{"compound": "zinc metagermanate ilmenite", "method": "r²SCAN", "modulus of rigidity [GPa]": 62.5, "Young's modulus [GPa]": 169}
{"compound": "NiPtRhIrO6", "space_group": "R3", "method": "r2SCAN+U", "modulus of rigidity [GPa]": 97, "Young's modulus [GPa]": 256}
{"compound": "AsTeSe4", "space_group": "C2/m", "method": "r2SCAN+D4", "modulus of rigidity [GPa]": 14, "Young's modulus [GPa]": 37}
{"compound": "tin monosulfide", "space_group": "R3m", "method": "r2SCAN+rVV10", "modulus of rigidity [GPa]": 23, "Young's modulus [GPa]": 57, "measured": "SnS (Pnma): shear modulus 23.1 GPa (at room temperature, from the speeds of sound, on a sintered polycrystal), Young's modulus 39.6 GPa (ultrasonic pulse echo)"}
{"compound": "ZrTi2Nb2In", "space_group": "P4mm", "method": "r²SCAN", "modulus of rigidity [GPa]": 29, "Young's modulus [GPa]": 80}
{"compound": "PON", "space_group": "I-43m", "method": "r²SCAN", "modulus of rigidity [GPa]": 27, "Young's modulus [GPa]": 50}
{"compound": "Pd5Au6Sb", "space_group": "P4/mmm", "method": "r²SCAN", "modulus of rigidity [GPa]": 34, "Young's modulus [GPa]": 96}
{"compound": "Mg3ZnO4", "space_group": "Cm", "method": "r2SCAN+rVV10", "modulus of rigidity [GPa]": 46, "Young's modulus [GPa]": 124}
{"compound": "HoCoSi", "space_group": "Pnma", "method": "r²SCAN", "modulus of rigidity [GPa]": 64, "Young's modulus [GPa]": 158}
{"compound": "LuVWO6", "space_group": "Pna21", "method": "r2SCAN+U", "modulus of rigidity [GPa]": 94, "Young's modulus [GPa]": 241}
{"compound": "GeSi8As7", "space_group": "P2/m", "method": "r²SCAN", "modulus of rigidity [GPa]": 14, "Young's modulus [GPa]": 34}
{"compound": "NaBiFeTaO6", "space_group": "R3", "method": "r2SCAN+U", "modulus of rigidity [GPa]": 64, "Young's modulus [GPa]": 165}
{"compound": "Ca2BiMnTe4", "space_group": "Imma", "method": "r²SCAN", "modulus of rigidity [GPa]": 21, "Young's modulus [GPa]": 56}
{"compound": "L12 La3In", "space_group": "Pm-3m", "method": "r2SCAN+rVV10", "modulus of rigidity [GPa]": 24, "Young's modulus [GPa]": 59}
{"compound": "Zn3As2", "space_group": "P-1", "method": "r²SCAN", "modulus of rigidity [GPa]": 31, "Young's modulus [GPa]": 80, "measured": "Zn3As2 (phase not stated): Young's modulus 62.3 GPa (polycrystal, ultrasonic wave velocities)"}
{"compound": "YSi3O", "space_group": "P-3m1", "method": "r2SCAN+rVV10", "modulus of rigidity [GPa]": 64.7, "Young's modulus [GPa]": 160}